crystal  symmetry  system  functional  result  expt.
rhombohedral thorium nitride fluoride  No. 166  -  HSE06 hybrid DFT  computed VBM–CBM gap 3.29 eV  band gap = 3.0 eV (approximate experimental value)
rhombohedral Cs2KO8Rb3Ta2  No. 146  -  PBE0  electronic dielectric constant 2.46; frequency of the softest optical mode at the Brillouin-zone center 25 1/cm; highest phonon frequency at Γ with the non-analytical term correction 855 1/cm  -
tetragonal BaN4  No. 139  -  DFT (PBEsol)  bulk modulus 39 GPa  -
hexagonal Ti4Zr5  No. 191  -  r2SCAN meta-GGA  spin polarization of the current (negative for minority spin) 0.00 %; lowest plasma frequency ωp along any direction 2.42 eV; highest Drude plasma frequency along any direction 2.66 eV; product of bulk resistivity and electron mean free path 20.3 10⁻¹⁶ Ω m²; best-axis resistivity scaling figure of merit ρ0 × λ 19.1 10⁻¹⁶ Ω m²; (ρλ)_max (worst axis) 23.3 10⁻¹⁶ Ω m²  -
hexagonal tungsten(IV) selenide  No. 194  -  r2SCAN meta-GGA  computed Kane energy parameter of the lowest vertical band-to-band transition 3.48 eV  -
monoclinic nickel(II) dichromate  No. 14  -  r2SCAN+U  bulk modulus 24 GPa  -
orthorhombic BiCuO2  No. 61  -  r2SCAN+U  volumetric mass density 6.97 g/cm³; energy relative to competing phases 94 meV per atom  -
cubic N3OZr4  No. 221  -  r2SCAN meta-GGA  bulk modulus 254 GPa  -
cubic Lu2Ni2O7  No. 227  temperature: 300  r2SCAN+U  κph ∥ c (300 K, BTE, r2SCAN with Hubbard U) 8.36 W/m-K  -
tetragonal GaHfNbO6  No. 82  -  r2SCAN meta-GGA  bulk modulus 207 GPa  -
tetragonal magnesium ditantalate  No. 136  -  r2SCAN meta-GGA  computed lowest direct bandgap 3.44 eV  band gap = 4.28 eV (absorption edge in optical transmission)
(210)-oriented cubic AsCuLi surface  No. 216  -  DFT (PBEsol)  WF 3.82 eV  -
monoclinic F5FeMn  No. 15  -  HSE06, on the structure from r2SCAN+U, of the electrons alone, at long wavelengths  birefringence magnitude 0.132; optical index n 1.602  -
monoclinic S2SeTi  No. 11  carriers: electrons  HSE06 with spin-orbit coupling where it matters, over all directions  conduction-band effective mass 0.42 mₑ  -
monoclinic Ga2P4Sr3  No. 15  -  r2SCAN meta-GGA  bulk modulus 54 GPa  -
orthorhombic CaCu2O3  No. 59  -  derived from displacements and Berry phases for the dielectric response (r2SCAN+U+rVV10)  lowest IR-active phonon frequency 94 1/cm  -